Calculations on the Cd_{In} defect in hcp In (P63/mmc, #194) (2.78% Cd doping) with r2SCAN yield a lattice constant a of 3.329 angstrom, a lattice constant c of 5.500 angstrom, a mean dopant–neighbour distance over the 12 closest atoms of 3.318 angstrom and a relative change in volume per atom of -0.773 %.

With LDA, we obtain for the Sn_{In} defect in InGaAsBi (Pmm2, #25) (12.5% Sn doping) a density of electronic states g(E) within roughly 0.4 eV on either side of the Fermi level of 0.157 states/eV per atom.

Calculations on a (100)-oriented BiCuSeO surface (P4/nmm, #129) (7.8 Å thick) with TPSS yield an electron affinity χ of 3.63 eV.

Calculations on YTh3N4 (Pm-3m, #221) with r2SCAN (remark: doubtful) yield a ΔE_mix vs. Fm-3m ThN and Fm-3m YN of 20.18 meV per atom.

With PBE, we obtain for a (110)-oriented Li2ScAg2 surface (C2/m, #12) (10.4 Å thick) a work function Φ of 2.75 eV.

With LDA, we obtain for ZrHf2TiO8 (Pm, #6) a density of 4.494 g/cm^3, a mean NN distance of 1.918 angstrom, a lattice constant a of 6.297 angstrom, a b of 3.905 angstrom, a lattice constant c of 9.378 angstrom and a lattice angle β of the conventional cell of 90.01 °.

Calculations on a (100) thin film of Ba2SnPbO6 (~9 Å thick, outermost O replaced by Se) with vdW-DF-C09 yield a work function Φ of 6.24 eV.

Calculations on a (11-20)-oriented ordered Mg0.5Cd0.5Te surface (P3m1, #156) (6.9 Å thick) with HSE06@PBE yield a calculated energy band gap of 2.86 eV.

Calculations on the neutral v_{W} defect (next to 5 S and 1 Se) in a sheet of W2MoS5Se (27-atom supercell, elemental reference states) with PBE yield a formation energy of 6.38 eV.

Calculations on Ta2W3Ge5Si5 (Cm, #8) with PBEsol yield a density of electronic states g(E) within roughly 0.4 eV on either side of the Fermi level of 0.246 states/eV per atom.

Calculations on the neutral Ga_{i} defect in GaAl3B2As6 (Cm, #8) (36-atom supercell, elemental reference states) with PBE yield a formation energy of 1.93 eV.

Calculations on a (001)-oriented Ag surface (10.4 Å thick) with PBE yield a work function Φ of 4.21 eV. As measured, the (001) surface of Ag (Fm-3m) has a work function of 4.64 eV (fcc, single crystal, (001) face).

Calculations on ordered AlP0.25As0.75 (Amm2, #38) with PBEsol+D3(BJ) yield a calculated largest energy gap near the Fermi level of 1.224 eV and a calculated electronic gap between occupied and empty levels of 1.224 eV.

Calculations on beta-Si3N4 (P63/m) with PET-OMAD-S (machine-learned potential) yield a volume of 10.5 Å^3/atom. In experiments on it, the volume is 10.39 Å³/atom (200 K, diffraction).

Calculations on chalcopyrite CdGeAs2 with SevenNet-l3i5 (machine-learned potential) yield an E_f of -0.10 eV per atom. Experimentally, CdGeAs2 (I-42d) has a formation enthalpy of -64.8 kJ/mol, or -0.168 eV/atom.

Calculations on the neutral v_{As} defect in Sr2TlAsI2 (P-6m2, #187) (biaxially strained by +0.75% in the (0001) plane (ordered-cell indices), supercell of 24 atoms) with PBE yield a mean radial shift ⟨Δr⟩ of the defect's first neighbours (negative if inward) of 0.253 angstrom and a maximum host-atom displacement Δr_max of 0.651 angstrom.